We ran DFT (r2SCAN) on V5Sn2Si [I4/mcm, #140] and found that its D_calc is 6.79 g/cc, its cohesive energy per atom is 4.56 eV per atom and its electronic density of states at the Fermi level N(E_F) is 0.48 per eV per atom.

When CuAuSn2 [P-3m1, #164] is calculated with DFT (PBEsol), the cell volume per atom is 20.3 Å³/atom.

When Tl3SbTeSe2 [P2_1, #4] is calculated with hybrid DFT (HSE06), the calculated band gap is 1.17 eV.

We ran hybrid DFT (HSE06) on TeSe2 [P-3m1, #164] and found that its calculated band gap is 0.33 eV.

In experiments on YBO3 (Cmcm), the volume is 10.89 Å³/atom (diffraction). We ran DFT (r2SCAN) on YBO3 [R32] and found that its cell volume per atom is 11.9 Å³/atom.

We ran hybrid DFT (HSE06) on BaSbBr [Pnma, #62] and found that its calculated min. direct gap is 1.21 eV.

We ran r2SCANh on Li4TiS4 [I-42m, #121] and found that its band gap calculated with the r2SCANh hybrid functional is 3.38 eV.

We ran DFT (r2SCAN) on Y2NiMn5O12 [Immm, #71] and found that its maximum local magnetic moment is 3.23 μ_B, its volume magnetization μ_0M is 0.00 T and its spin polarization ratio at the Fermi energy (absolute value) is 0.0 %.

We ran DD-r2SCANH with spin-orbit coupling on LaCdAsO [P4/nmm, #129] and found that its minimum direct energy gap less the fundamental gap with the dielectric-dependent hybrid DD-r²SCANH is 0.00 eV.

We ran r2SCAN+U+rVV10 on KMnPO4·H2O [Pmn2_1, #31] and found that its D_calc is 3.05 g/cc and its decomposition energy ΔE_d (compound minus competing phases) is -31 meV per atom.

When RaBaPbTeO6 [I-4] is calculated with hybrid DFT (HSE06), the magnetic moment is 0.00 μB per atom.

When Cs2Li4Te2Se [I4/mmm, #139] is calculated with DFT (r2SCAN), the D_calc is 3.96 g/cc, the decomposition energy ΔE_d (compound minus competing phases) is 55 meV per atom and the cohesive energy per atom is 2.90 eV per atom.

As measured, K3VS4 (Pnma) has a volume of 27.56 Å³/atom (diffraction). When K3VS4 [I-43m] is calculated with r2SCAN+rVV10, the cell volume per atom is 27.1 Å³/atom.

We ran DFT (r2SCAN) on LaAcNiO4 [Cmc2_1, #36] and found that its cell volume per atom is 14.9 Å³/atom.

When K2Pd2Sn [Immm, #71] is calculated with DFT (r2SCAN), the cell volume per atom is 27.4 Å³/atom.

We ran HSE06+MBD-FI (on r2SCAN+rVV10's structures) on 1T-Sc2CCl2 (scheme: MBD-FI, parts: layers) and found that its E_exf (HSE06+MBD-FI) is 14.5 meV/Å².

When Tl2HgF6 [P4/nmm, #129] is calculated with DFT (r2SCAN), the cell volume per atom is 19.6 Å³/atom.

We ran r2SCAN+U on LiFeO2 [P6_3mc, #186] and found that its magnetic moment is 0.00 μB per atom.

We ran DFT (r2SCAN) on CsZnAlF6 [Imma, #74] and found that its cell volume per atom is 14.4 Å³/atom.

When Cs3Sb7 [Cm, #8] is calculated with HSE06 with spin-orbit coupling, the bandgap calculated using HSE06 with SOC is 1.69 eV, the spin splitting at the top of the valence band with the HSE06 hybrid functional is 4 meV, the α_R (VBM, HSE06) is 0.10 eV Å, the HSE06 share of the spin texture along one axis near the VBM is 55 %, the overall weight of one spin axis in the VB-edge spin texture with the HSE06 hybrid functional is 55 % and the conduction-band-edge spin splitting calculated with HSE06 is 7 meV.

When OsOCl2 [Immm, #71] is calculated with r2SCAN+rVV10, the cell volume per atom is 18.2 Å³/atom.

We ran r2SCAN+D4 on AlSb2Se2Br5 [P-1, #2] and found that its cell volume per atom is 33.4 Å³/atom.

As measured, CdCr2Se4 (Fd-3m) has a saturation moment per atom of 0.854 μB (spinel). When spinel CdCr2Se4 is calculated with r2SCAN+rVV10, the magnetic moment is 0.86 μB per atom.

We ran DFT (r2SCAN) on CrVMoO6 [P4_2nm, #102] and found that its formation energy per atom is -2.36 eV per atom.

Measurements on CsNiCl3 (P63/mmc) find an ordered moment of 1.05 μB (for Ni, extrapolated to 0 K). We ran r2SCAN+rVV10 on CsNiCl3 [P6_3/mmc, #194] and found that its maximum local magnetic moment is 1.59 μ_B, its volume magnetization μ_0M is 0.00 T and its lowest energy among non-FM spin configurations, referenced to FM is -5.6 meV per magnetic atom.

When LuMgRh4Sn2 [R-3m, #166] is calculated with DFT (r2SCAN), the magnetic moment is 0.10 μB per atom.

We ran r2SCAN+rVV10 on Zn4TlAs3 [P4/mmm] and found that its bulk modulus is 47 GPa.

We ran DFT (PBE) on ScVNi2Sn2 [P-4m2] and found that its calculated min. direct gap is 0.76 eV.

When IrSeBr [R-3] is calculated with r2SCAN with spin-orbit coupling, the r²SCAN band gap including spin–orbit coupling is 1.16 eV.

When BaCoMnOS2 [P2_1/m, #11] is calculated with hybrid DFT (HSE06), the cell volume per atom is 21.7 Å³/atom.

When Mg3Cr2Si3O12 [Ia-3d, #230] is calculated with r2SCAN+U, the shear modulus G is 68.7 GPa and the Young's modulus (Y) is 181 GPa.

We ran DFT (r2SCAN) on CePd6Sb [Fm-3m, #225] and found that its cell volume per atom is 16.9 Å³/atom.